C2H8N6NiS2 (P21/c); rVV10; average electron effective mass 2.54 m_e
monoclinic Na₂Se₅ (C2/m), shear strain of +0.75% between the [001] and [010] directions; GW (G0W0@HSE06); computed E_g 1.47 eV
MoCrIr6 (P4/mmm), -4.5% uniaxial strain along [100]; PBEsol+DMFT; largest lasting magnetic moment of any d shell in the paramagnetic regime 1.586 Bohr magnetons; max. d-shell μ_inst 2.495 Bohr magnetons; mass enhancement factor 1.987
trigonal Hf₂Nb₂CN (P3m1), keeping the Ti₂Nb₂CN lattice; OFR2; density of states within about 0.2 eV of the Fermi energy 0.532 states/eV per atom
zinc-blende ZnSe (F-43m); GW (G0W0@PBEsol); computed E_g (direct) 2.356 eV; vs measured: band gap 2.6 eV (300 K)
PbSi7C2 (Cm); r2SCAN-L (remark: doubtful: it includes the strain energy of another functional's geometry); E_form 0.33 eV per atom
hexagonal TaAl₂ (P6₄22); r2SCAN+SOC; density of states within about 0.2 eV of the Fermi energy 0.598 states/eV per atom
cubic TaIr₂ (Fd3̄m), keeping the TaCo₂ lattice; PBEsol; bulk modulus 886 GPa
tetragonal La₅Ag₄Cd (P4/mmm), +2% equibiaxial strain in (001), other strain components zero; r2SCAN; average nearest-neighbor distance 3.353 Å; minimum first-shell coordination distance d_min of Ag 3.340 Å; maximum first-shell Ag–neighbour separation r_max 3.368 Å
MoO₃-II (P2₁/m), uniaxial strain ∥ [100]: +3%; HSE06; computed E_g (direct) 4.543 eV; vs measured: MoO3 (orthorhombic alpha-MoO3, Pnma): smallest direct gap 3.2 eV (nanostructure, diffuse reflectance spectroscopy)
orthorhombic ZrHf₃N₄ (Cmmm); HSE06; computed E_g 0.00 eV
monoclinic Cd₃AlGa₂Bi₃Te₃ (Cc); MS0 (remark: doubtful: it includes the strain energy of another functional's geometry); energy relative to the Cm ordering with 67% unlike pairs -0.874 meV atom⁻¹